Simulation summary

formula  space group  system  lab value  method  result
double perovskite Ba2MgUO6  -  +3% isotropic strain within the (111) plane  -  PBEsol+D4  calculated min. direct gap 2.066 eV
K4HgP2  R-3m  +0.5% isotropic strain within the (11-20) plane  -  PBEsol  calculated min. direct gap 1.035 eV
C16H22Br6F2N2Sn  P-1  -  optical gap 2.58 eV  BEEF-vdW  calculated min. direct gap 1.924 eV
YIn3Ge4O14  R-3m  -  -  B3PW91  calculated min. direct gap 3.813 eV
Sr3MoO6  C2/m  under an applied pressure of 10 GPa  -  evGW@r2SCAN  calculated min. direct gap 4.947 eV; median optical transition energy 10.51 eV
BaSrTl4S4  P2/m  -  -  LDA (VWN)  calculated min. direct gap 1.402 eV
ZnTe  F-43m  -  band gap 2.2 eV (approximate)  DD-PBE0  calculated min. direct gap 1.832 eV
indium(I) bromide  Pm-3m  -  InBr (Cmcm): smallest direct gap 2.33 eV (2 K, polarised reflection)  evGW@r2SCAN  calculated min. direct gap 2.452 eV